First-principles data

Compound  Symmetry  System  measured  Theory  Volume per atom [Å^3/atom]
tetragonal AlScN₂  P4/mmm, No. 123  (001) biaxial strain, ε = +0.8%  -  PET-MAD-S 1.6 (machine-learned potential)  10.1
ZrO2  Pca21  -0.5% biaxial strain in the (010) plane  unstrained ZrO2 (Pca21): volume 11.28 Å³/atom (diffraction)  DFT-PBEsol  11.1
tetragonal Al₄Ga₂CuLa  P4/mmm, No. 123  -  -  optB86b-vdW  18.6
orthorhombic Ni₂W  Cmcm, No. 63  -  -  mBEEF  11.9
RbCl  R3m  -  RbCl (Fm-3m): volume 35.60 Å³/atom (diffraction)  DFT (LDA)  32.3
trigonal Sn₄Si₃C  P3m1, No. 156  (0001) biaxial strain, ε = +2.25%  -  hybrid DFT (HSE06)  25.1
orthorhombic AgPtSr₆  Amm2, No. 38  -  -  PET-OMat-S (machine-learned potential)  40.7
ZrAuZn4  P6/mmm  -  -  DFT (r2SCAN)  16.0
SrMg2Pt  R3m  -  -  DFT (r2SCAN)  26.3
tetragonal Ga₄V₂Ca  I4/mmm, No. 139  -  -  DFT-PBEsol  15.9
rhombohedral Al₅As₂Sb₃  R3̄m, No. 166  -  -  hybrid DFT (HSE06)  21.1
trigonal MgS  P3m1, No. 156  -  MgS (Fm-3m): volume 17.61 Å³/atom (diffraction)  PET-MAD-S 1.6 (machine-learned potential)  22.7
monoclinic BaSO₃  P2₁/m, No. 11  -  -  vdW-DF2  17.5
tetragonal HgAu₂GeTe₄  I4̄2m, No. 121  +0.5% axial strain in the [100] direction  -  DFT (r2SCAN)  31.7
tetragonal HgCdSe₂  P4/mmm, No. 123  -  -  WC  22.9
HgZn3STe3  R3m  -  -  HISS  27.6